DFT results

Within LDA, Mo3Ag (Pm-3m) is found to have a C44 of 171.7 GPa, a Hill-averaged Poisson ratio of 0.325, a polycrystalline longitudinal sound velocity of 6.040 km s⁻¹, a vt (polycrystal) of 3.075 km s⁻¹ and an elastic-constant Debye temperature TD of 415.5 K.
Ti2ZrNbN4 (P4/mmm) was studied in PET-OMat-S (machine-learned potential), where its C44 equals 108.1 GPa, its Hill-averaged Poisson ratio equals 0.273, its polycrystalline longitudinal sound velocity equals 8.315 km s⁻¹, its vt (polycrystal) equals 4.645 km s⁻¹ and its elastic-constant Debye temperature TD equals 698.0 K.
NaTl-type ZnLi (Fd-3m) was studied in PBEsol, where its C44 equals 52.36 GPa, its Hill-averaged Poisson ratio equals 0.242, its polycrystalline longitudinal sound velocity equals 4.542 km s⁻¹, its vt (polycrystal) equals 2.650 km s⁻¹ and its elastic-constant Debye temperature TD equals 363.9 K.
Within PET-OMat-S (machine-learned potential), Cd2HgSSe2 (I-4m2) is found to have a C44 of 22.69 GPa, a Hill-averaged Poisson ratio of 0.347, a polycrystalline longitudinal sound velocity of 3.349 km s⁻¹, a vt (polycrystal) of 1.619 km s⁻¹ and an elastic-constant Debye temperature TD of 176.5 K.
MoWTaN3 (P3m1) was studied in SevenNet-0 (machine-learned potential), where its C44 equals 66.28 GPa, its Hill-averaged Poisson ratio equals 0.374, its polycrystalline longitudinal sound velocity equals 6.142 km s⁻¹, its vt (polycrystal) equals 2.752 km s⁻¹ and its elastic-constant Debye temperature TD equals 421.0 K.
Al3IrPtCo (P4mm) was studied in PET-OMat-S (machine-learned potential), where its C44 equals 103.8 GPa, its Hill-averaged Poisson ratio equals 0.362, its polycrystalline longitudinal sound velocity equals 4.952 km s⁻¹, its vt (polycrystal) equals 2.304 km s⁻¹ and its elastic-constant Debye temperature TD equals 325.3 K.
Within PET-OMAD-S (machine-learned potential), NaLaO2 (sodium lanthanum oxide) (R-3m) is found to have a C44 of 53.44 GPa, a Hill-averaged Poisson ratio of 0.330, a polycrystalline longitudinal sound velocity of 7.294 km s⁻¹, a vt (polycrystal) of 3.678 km s⁻¹ and an elastic-constant Debye temperature TD of 495.1 K.
Within SevenNet-l3i5 (machine-learned potential), HfTi2C3 (I4/mmm) is found to have a C44 of 151.4 GPa, a Hill-averaged Poisson ratio of 0.213, a polycrystalline longitudinal sound velocity of 7.792 km s⁻¹, a vt (polycrystal) of 4.705 km s⁻¹ and an elastic-constant Debye temperature TD of 693.9 K.
Al3PN2 (P3m1) was studied in PET-OMAD-S (machine-learned potential), where its C44 equals 62.19 GPa, its Hill-averaged Poisson ratio equals 0.285, its HV (empirical estimate) equals 10.28 GPa, its polycrystalline longitudinal sound velocity equals 8.791 km s⁻¹, its vt (polycrystal) equals 4.823 km s⁻¹ and its elastic-constant Debye temperature TD equals 676.7 K.
NbTa2N3 (R32) was studied in PBEsol, where its C44 equals 248.7 GPa, its Hill-averaged Poisson ratio equals 0.219, its polycrystalline longitudinal sound velocity equals 7.278 km s⁻¹, its vt (polycrystal) equals 4.367 km s⁻¹ and its elastic-constant Debye temperature TD equals 653.7 K.
Within PET-MAD-S 1.6 (machine-learned potential), HfMoC (P3m1) is found to have a C44 of 33.37 GPa, a Hill-averaged Poisson ratio of 0.351, a polycrystalline longitudinal sound velocity of 5.162 km s⁻¹, a vt (polycrystal) of 2.474 km s⁻¹ and an elastic-constant Debye temperature TD of 344.3 K.
Within PET-OMAD-S (machine-learned potential), RuTaN (P4/nmm) is found to have a C44 of 132.0 GPa, a Hill-averaged Poisson ratio of 0.282, a polycrystalline longitudinal sound velocity of 6.036 km s⁻¹, a vt (polycrystal) of 3.326 km s⁻¹ and an elastic-constant Debye temperature TD of 485.4 K.
Within PET-OMat-S (machine-learned potential), Ti2Ni3S2 (R-3m) is found to have a C44 of 58.65 GPa, a Hill-averaged Poisson ratio of 0.329, a polycrystalline longitudinal sound velocity of 5.811 km s⁻¹, a vt (polycrystal) of 2.932 km s⁻¹ and an elastic-constant Debye temperature TD of 410.5 K.
L12 Ir3Nb was studied in PBEsol, where its C44 equals 269.3 GPa, its Hill-averaged Poisson ratio equals 0.235, its polycrystalline longitudinal sound velocity equals 5.815 km s⁻¹, its vt (polycrystal) equals 3.421 km s⁻¹ and its elastic-constant Debye temperature TD equals 461.8 K.
Re (rhenium) (Fm-3m) was studied in PBEsol (remark: doubtful), where its C44 equals 237.2 GPa.
Within LDA, CsCl-type YTl (Pm-3m) is found to have a C44 of 40.21 GPa and a Hill-averaged Poisson ratio of 0.362.
Within PET-OMAD-S (machine-learned potential), PtS (P42/mmc) (at 5 GPa) is found to have a C44 of 21.13 GPa, a Hill-averaged Poisson ratio of 0.428, a polycrystalline longitudinal sound velocity of 4.125 km s⁻¹, a vt (polycrystal) of 1.464 km s⁻¹ and an elastic-constant Debye temperature TD of 190.4 K.
AlGa2NAs2 (I-4m2) was studied in PET-OMAD-S+D3(BJ) (machine-learned potential), where its C44 equals 55.76 GPa, its Hill-averaged Poisson ratio equals 0.305, its HV (empirical estimate) equals 6.424 GPa, its polycrystalline longitudinal sound velocity equals 5.447 km s⁻¹, its vt (polycrystal) equals 2.886 km s⁻¹ and its elastic-constant Debye temperature TD equals 367.2 K.
Within PBEsol, ordered Ge0.25Si0.75 (P-4m2) (-2.4% equibiaxial strain in (001)) is found to have a C44 of 68.56 GPa, an E(ε) − E(0) of 12.61 meV/atom, an average in-plane stress (tensile positive) of -4.209 GPa, a Hill-averaged Poisson ratio of 0.261, a polycrystalline longitudinal sound velocity of 7.314 km s⁻¹ and a vt (polycrystal) of 4.158 km s⁻¹.
Within PBEsol, PtWGe2 (Fm-3m) is found to have a C44 of 60.47 GPa, an orientationally averaged unscreened plasma frequency of 5.057 eV, a directionally averaged resistivity–mean free path product of 15.16 10⁻¹⁶ Ω m², a Hill-averaged Poisson ratio of 0.331, a polycrystalline longitudinal sound velocity of 4.585 km s⁻¹ and a vt (polycrystal) of 2.305 km s⁻¹.
CsCl-type MgSc was studied in LDA, where its C44 equals 56.77 GPa, its orientationally averaged unscreened plasma frequency equals 4.244 eV, its directionally averaged resistivity–mean free path product equals 9.728 10⁻¹⁶ Ω m² and its Hill-averaged Poisson ratio equals 0.273.
Within PET-OMat-S (machine-learned potential), Ti2HfCN2 (P3m1) is found to have a C44 of 171.3 GPa, a Hill-averaged Poisson ratio of 0.234, a polycrystalline longitudinal sound velocity of 7.560 km s⁻¹, a vt (polycrystal) of 4.452 km s⁻¹ and an elastic-constant Debye temperature TD of 669.1 K.
CuAu-ordered In0.5Ga0.5P (P-4m2) was studied in PET-OMAD-S (machine-learned potential), where its C44 equals 44.93 GPa, its Hill-averaged Poisson ratio equals 0.291, its HV (empirical estimate) equals 5.173 GPa, its polycrystalline longitudinal sound velocity equals 5.079 km s⁻¹, its vt (polycrystal) equals 2.755 km s⁻¹ and its elastic-constant Debye temperature TD equals 323.4 K.
Within PBEsol, L12 Pd3Y (Pm-3m) is found to have a C44 of 79.83 GPa, a Hill-averaged Poisson ratio of 0.315, a polycrystalline longitudinal sound velocity of 4.751 km s⁻¹, a vt (polycrystal) of 2.469 km s⁻¹ and an elastic-constant Debye temperature TD of 321.9 K. Measurements on Pd3Y (Pm-3m) find a Debye temperature of 312 K (polycrystal, calorimetric, low-temperature specific heat).
CoAl (cobalt aluminide) (R-3m) was studied in PBEsol, where its C44 equals 113.4 GPa, its Hill-averaged Poisson ratio equals 0.234, its polycrystalline longitudinal sound velocity equals 7.556 km s⁻¹, its vt (polycrystal) equals 4.452 km s⁻¹ and its elastic-constant Debye temperature TD equals 655.7 K. When CoAl (Pm-3m) is measured, the Debye temperature is 630 K (calorimetric, adiabatic low-temperature calorimetry).
Within MACE-MPA-0 (machine-learned potential), Sn2CuAg (P-3m1) is found to have a C44 of 23.13 GPa, a Hill-averaged Poisson ratio of 0.356, a polycrystalline longitudinal sound velocity of 3.216 km s⁻¹, a vt (polycrystal) of 1.522 km s⁻¹ and an elastic-constant Debye temperature TD of 182.7 K.
Within PET-OMat-S (machine-learned potential), MoWC (R3m) is found to have a C44 of 84.68 GPa, a Hill-averaged Poisson ratio of 0.328, a polycrystalline longitudinal sound velocity of 5.746 km s⁻¹, a vt (polycrystal) of 2.904 km s⁻¹ and an elastic-constant Debye temperature TD of 417.8 K.
Within PET-OMAD-S (machine-learned potential), N-phase sodium niobate is found to have a C44 of 40.95 GPa, a maximum zone-centre phonon frequency ω_max of the modelled cell of 888.2 cm⁻¹, a Hill-averaged Poisson ratio of 0.296, a polycrystalline longitudinal sound velocity of 6.314 km s⁻¹, a vt (polycrystal) of 3.402 km s⁻¹ and an elastic-constant Debye temperature TD of 494.0 K.
Within PET-OMAD-S (machine-learned potential), defect chalcopyrite cadmium gallium selenide is found to have a C44 of 28.68 GPa, a Hill-averaged Poisson ratio of 0.263, a polycrystalline longitudinal sound velocity of 3.410 km s⁻¹, a vt (polycrystal) of 1.933 km s⁻¹ and an elastic-constant Debye temperature TD of 218.0 K.
Within EAM (force field), PtMo2Ta (P4_2/mmc) is found to have a C44 of 76.96 GPa, a Hill-averaged Poisson ratio of 0.330, a polycrystalline longitudinal sound velocity of 5.088 km s⁻¹, a vt (polycrystal) of 2.561 km s⁻¹ and an elastic-constant Debye temperature TD of 335.3 K.
Within PET-OMAD-S (machine-learned potential), HfSiC2 (P-4m2) is found to have a C44 of 37.52 GPa, a Hill-averaged Poisson ratio of 0.356, a polycrystalline longitudinal sound velocity of 5.806 km s⁻¹, a vt (polycrystal) of 2.747 km s⁻¹ and an elastic-constant Debye temperature TD of 392.1 K.
Within PET-OMAD-S (machine-learned potential), GaF3 (R-3c) is found to have a C44 of 62.37 GPa, a Hill-averaged Poisson ratio of 0.064, a polycrystalline longitudinal sound velocity of 4.615 km s⁻¹, a vt (polycrystal) of 3.151 km s⁻¹ and an elastic-constant Debye temperature TD of 448.4 K.